## YCo₂P₂ (space group I4/mmm), -0.8% equibiaxial strain in (100)
PBEsol results
lowest zone-centre optic mode frequency (negative when imaginary): 178.9 1/cm

## LaSnN (space group P4/nmm), in the LaSnO lattice
HISS+SOC results
theoretical energy band gap: 0.00 eV

## Cu₂In₂Te₃S (space group C2)
PBEsol results
atomic volume: 27.1 Å^3/atom

## LaRhGe₃ (space group I4mm)
PBEsol results
remark: without LO-TO splitting
highest-frequency Γ mode without LO–TO splitting: 266 1/cm
observed: highest zone-centre phonon 267.1 cm⁻¹ (body-centred tetragonal, non-centrosymmetric, single crystal, 10 K, Raman scattering)

## HfSi₅Mo₂Ru₄ (space group I4/mmm)
PBEsol results
DOS within ~0.4 eV of EF: 0.506 states/eV per atom
G_VRH: 97.58 GPa
Hill-averaged Young's modulus: 259.1 GPa
elastic stiffness coefficient c11: 376.8 GPa
elastic stiffness coefficient c12: 193.3 GPa
elastic stiffness coefficient c13: 181.3 GPa

## Pt₄Ag₃ (space group I4/mmm)
PET-OMat-S (machine-learned potential) results
K0: 158 GPa

## MgZn₃S₃Te (space group Pmn2₁)
DD-PBE0 results
theoretical smallest direct gap: 3.331 eV

## InAlBAs3 (space group Pmn21)
r2SCAN results
atomic volume: 21.1 Å^3/atom

## GaBNAs (space group P-6m2)
rev-vdW-DF2 results
remark: doubtful: two programs disagree under rev-vdW-DF2
theoretical energy band gap: 0.11 eV

## Sc₂PdAg (space group P4/mmm)
PBEsol+DMFT results
largest lasting magnetic moment of any d shell in the paramagnetic regime: 0.017 μB
largest unscreened (instantaneous) d-shell local moment: 0.746 μB
quasiparticle mass renormalisation: 1.003

## TaRu3AlZn (space group I4/mmm)
MS0 results
atomic volume: 14.1 Å^3/atom

## A15 niobium
revTPSS results
DOS within ~0.4 eV of EF: 1.373 states/eV per atom

## SbO (space group P3̄m1)
HSE06+D3(BJ) results
atomic volume: 17.3 Å^3/atom

## HfAlC2 (space group P4/mmm)
LDA results
K0: 222 GPa

## Rb₂MgHgF₆ (space group Fm3̄m)
PET-MAD-S 1.6 (machine-learned potential) results
K0: 66 GPa

## AgGaP₂Se₅S (space group P1)
rVV10 results
K0: 30 GPa

## Ca2CdBi2 (space group Cmc21)
PBEsol results
heat of formation: -0.69 eV atom⁻¹

## PtSn (space group P6₃/mmc), in the TiSn lattice
PBEsol results
lowest zone-centre optic mode frequency (negative when imaginary): 49.15 1/cm

## SnMo₂S₅Se (space group Cm), -3% equibiaxial strain in (001)
rVV10 results
remark: without LO-TO splitting
highest-frequency Γ mode without LO–TO splitting: 433 1/cm

## Mg2PtZn (space group P63/mmc)
HISS results
atomic volume: 17.8 Å^3/atom

## SnGeTe₄ (space group P4̄2c)
HISS results
remark: doubtful: it relaxed to a cell whose proportions differ from the given one's by over 8%
atomic volume: 36.8 Å^3/atom

## WNi₂ (space group Immm)
r2SCAN results
DOS within ~0.2 eV of EF: 0.562 states/eV per atom
⟨vF⟩: 4.402 10⁵ m/s

## ScAgCuGa (space group F4̄3m)
r2SCAN+rVV10 results
heat of formation: -0.32 eV atom⁻¹

## HfTi₄S₄Se₆ (space group P3m1)
rVV10 results
lowest zone-centre optic mode frequency (negative when imaginary): 14.70 1/cm